Simulation summary

- YAg2 (space group I4/mmm), +2.25% shear strain between [110] and [001]: MACE-MPA-0 (machine-learned potential) (remark: without LO-TO splitting) top optical phonon 149 cm⁻¹
- L12 Pt$_3$V: DFT (PBEsol) energy of formation -0.45 eV per atom [measured: Pt3V (I4/mmm): formation enthalpy = -110 kJ/mol, or -0.284 eV/atom (direct synthesis calorimetry at 1473 K)]
- GeBi2Te4 (space group R3m): rVV10 calculated band gap 0.35 eV [measured: GeBi2Te4 (R-3m): optical gap = 0.23 eV (298 K)]
- CoGd$_4$Mg (space group F$\bar{4}$3m): PBE+U largest spin moment on one atom 7.080 μB
- Si$_6$Ta$_2$V (space group C222): DFT (PBE) density 7.573 g/cm³, mean distance to the nearest neighbour 2.537 Å, lattice constant a 4.718 Å, lattice constant b 8.271 Å, lattice constant c 6.533 Å, mean distance from the V site to its 10 nearest neighbours 2.658 Å
- MgO$_8$Sc$_4$Zn (space group F$\bar{4}$3m): SevenNet-0 (machine-learned potential) volume 12.3 Å³ per atom
- CGe$_4$Si$_7$ (space group Cm): DFT (PBEsol) calculated band gap 0.00 eV
- ordered Hf$_{0.75}$Zr$_{0.25}$Se$_2$ (space group P2/m), +1.5% biaxial strain parallel to (100): PET-MAD-S 1.6+D3(BJ) (machine-learned potential) energy relative to the unstrained cell 4.707 meV/atom, mean in-plane stress, positive in tension 1.910 GPa
- HfO$_8$Si$_2$Zr (space group Pmm2): PBE+D3(BJ) volume 11.0 Å³ per atom
- MnS (space group P6$_3$/mmc), at a pressure of 2.5 GPa: DFT (PBEsol) (remark: doubtful) density of states within about 0.2 eV of the Fermi level 0.370 states/eV per atom
- LaScB2S6 (space group R-3): r2SCAN meta-GGA calculated band gap 2.30 eV
- ScAu2 (space group P6/mmm), at 3 GPa: DFT (PBEsol) volume 18.0 Å³ per atom
- Ge$_2$Si (space group Pmn2$_1$), under uniaxial strain of -1.5% in the [001] direction: HSE06 hybrid DFT (remark: doubtful: the step to a band edge, which was taken from another method's bands, may not hold here) calculated band gap 0.83 eV
- Ga$_3$InSSe$_3$ (space group P3m1): PBE+D3(BJ) mean electron mass 0.12 electron masses
- Y2Sc3AlN6 (space group C2/m): PBE0 calculated band gap 1.95 eV
- Co$_3$Fe$_5$Pt$_2$ (space group R$\bar{3}$m): PET-OMat-S (machine-learned potential) energy of formation -0.04 eV per atom
- CsNb$_2$O$_7$Tl (space group P4/mmm): DFT (PBEsol) energy of formation -2.04 eV per atom
- zinc-blende Si$_{0.5}$Ge$_{0.5}$: DFT (PBEsol) calculated smallest direct gap 1.641 eV
- CuZn3Sn2 (space group Pmm2), +1.5% biaxial strain in the (100) plane: DFT (PBEsol) volume 19.0 Å³ per atom
- Al$_2$As$_5$GaIn$_2$ (space group R3m): DFT-LDA (remark: doubtful: it includes the strain energy of another functional's geometry) energy of formation -0.31 eV per atom
- cubic AlLaO$_3$ (space group Pm$\bar{3}$m): DFT (PBE) transverse speed of sound in a polycrystal 4.489 km/s, elastic Debye temperature 664.0 K
- Hf$_3$N$_5$TiV (space group Imm2), uniaxially strained by +2% along [010], zero transverse strain: DFT (PBE) (remark: doubtful) mean distance to the nearest neighbour 2.193 Å, shortest distance from Hf to its first shell of neighbours 2.182 Å, longest distance from Hf to its first shell of neighbours 2.264 Å
- AuNi$_5$Zn$_6$ (space group Pmmm): PET-OMat-S (machine-learned potential) (remark: without LO-TO splitting) top optical phonon 239 cm⁻¹
- BaSrTi2O6 (space group Amm2), +0.5% biaxial strain in the (010) plane: DFT (PBEsol) volume 12.4 Å³ per atom